We ran LDA on ordered ZnS0.5Se0.5 in Cm (uniaxially strained by +0.5% along [100]) and found that its calculated lowest direct bandgap is 1.652 eV.

We ran SCAN on Li3NbS2Se2 in Cmm2 ((100)-plane biaxial strain: -1.6%) and found that its me* is 1.72 m_e.

When BaZnSb2 in P4/nmm is calculated with HSE12s, the density of states N(E) averaged over approximately EF ± 0.2 eV is 0.098 states/eV per atom.

We ran PBEsol on SrMg5Ge2O in Cm (at the lattice parameters of SrMg5Sn2O) and found that its calculated E_gap is 0.00 eV.

When CdCuZn2O4 in P2/m is calculated with r2SCAN, the average distance from the Cu site to its 6 nearest neighbors is 2.237 angstrom.

When Ti2NiLi5 in I4/mmm is calculated with PBEsol, the density of states N(E) averaged over approximately EF ± 0.2 eV is 0.733 states/eV per atom.

We ran WC on W2RuAg in P4/mmm and found that its density of states N(E) averaged over approximately EF ± 0.2 eV is 0.622 states/eV per atom and its mean Fermi speed is 4.534 10⁵ m/s.

When C4Cl3CoO4Si in R3 is calculated with r²SCAN+D3(BJ), the ΔEf is -0.94 eV per atom.

When monoclinic indium niobate (+2% (001) biaxial strain, out-of-plane dimension fixed) is calculated with PET-MAD-S 1.6 (machine-learned potential), the strain-induced change in total energy is 11.00 meV atom⁻¹ and the average in-plane stress (tensile positive) is 6.961 GPa.

When Zr4SnC2Se in P-6m2 is calculated with r2SCAN, the unit-cell edge length a is 3.430 angstrom, the unit-cell parameter c is 13.61 angstrom, the density ρ is 7.027 g/cm3 and the nearest-neighbor distance averaged over all atoms is 2.483 angstrom.

When alpha-cobalt in P63/mmc is calculated with PBEsol, the unit-cell edge length a is 2.452 angstrom, the unit-cell parameter c is 3.961 angstrom, the density ρ is 9.489 g/cm3, the nearest-neighbor distance averaged over all atoms is 2.435 angstrom, the shortest Co–neighbor distance in the first coordination shell is 2.435 angstrom and the d_max from Co to its first coordination shell is 2.452 angstrom. As measured, it has a = 2.51 Å (hexagonal) and a density of 8.9 g/cm³ (hexagonal, 298 K).

We ran mBEEF on YScAu2Si2 in P3m1 and found that its volume is 18.9 Å3/atom.

When Sc3InAlN5 in R3m is calculated with rev-vdW-DF2, the direction-averaged hole mass mh (harmonic mean) is 0.601 m_e.

We ran PBEsol on La3AgO6 in P2/m and found that its ΔEf is -2.75 eV per atom.

We ran PBEsol on V2Ir in I4/mmm and found that its C13 is 189.6 GPa, its C33 is 425.1 GPa, its C44 is 103.0 GPa, its νH is 0.338, its polycrystalline P-wave velocity is 5.650 km s⁻¹ and its transverse acoustic velocity vT in polycrystalline form is 2.792 km s⁻¹.

We ran PBEsol+DMFT on MnFe2Al3 in Cmmm (at a pressure of 4 GPa) and found that its largest long-lived d-shell local moment in the paramagnetic state is 2.363 μ_B and its max. instantaneous d moment is 2.767 μ_B.

When C4H5N3O2 in P1 (at a pressure of 3 GPa) is calculated with r²SCAN+D3(BJ), the volume is 8.1 Å3/atom. Measurements on C4H5N3O2 (P1) at ambient pressure find a volume of 9.69 Å³/atom (105 K, diffraction).

When ordered In0.75Al0.25Sb in C2/c is calculated with PBEsol, the volume is 26.2 Å3/atom.

We ran PET-MAD-S 1.6 (machine-learned potential) on InAlPSb in P-4m2 and found that its volume is 27.3 Å3/atom.

We ran HSE06 on marcasite FeS2 in Pnnm (+1.2% uniaxial strain along [010]) and found that its calculated E_gap is 2.22 eV.

We ran SevenNet-0 (machine-learned potential) on TaIr2Co in Ama2 and found that its lowest optical-branch frequency at the BZ center (negative for an imaginary mode) is 54.11 cm⁻¹.

We ran LDA on ThSi2-type yttrium disilicide in I41/amd (+1% (110) biaxial strain, out-of-plane dimension fixed) and found that its calculated E_gap is 0.00 eV. In experiments on unstrained YSi2 (phase not stated), the band gap is 0 eV (metallic, no gap).

When Zr4HfC4 in I4/m is calculated with PBEsol, the volume is 14.1 Å3/atom.

We ran PET-OMat-S (machine-learned potential) on LaMnSbO6 in P312 (at a pressure of 9 GPa) and found that its volume is 12.8 Å3/atom.

When HfMoSi in Pnma is calculated with WC, the calculated E_gap is 0.00 eV.

When Sc4AuAg2Cd in R-3m (uniaxially strained by +3% along [0001]) is calculated with WC, the density of states N(E) averaged over approximately EF ± 0.2 eV is 0.907 states/eV per atom.

We ran r2SCAN on Lu3NbO7 in Pnma (remark: without LO-TO splitting) and found that its highest phonon wavenumber at q = 0 (without LO–TO splitting) is 916 cm⁻¹.

When La2ScNi9 in R-3m is calculated with r2SCAN, the density of states N(E) averaged over approximately EF ± 0.4 eV is 0.934 states/eV per atom.

We ran HSE06 on Sr3Ga2O6 in I4/mmm and found that its calculated E_gap is 2.80 eV.

When ordered Sn0.2Si0.8 in I-4m2 is calculated with HSE06, the calculated E_gap is 0.84 eV.

We ran revPBE0 on Ir4Bi4TeS3 in R3 and found that its calculated lowest direct bandgap is 2.227 eV and its median photon energy of the optical transitions is 4.274 eV.

We ran PBEsol on NpPd3 in P63/mmc (remark: without LO-TO splitting) and found that its highest phonon wavenumber at q = 0 (without LO–TO splitting) is 187 cm⁻¹.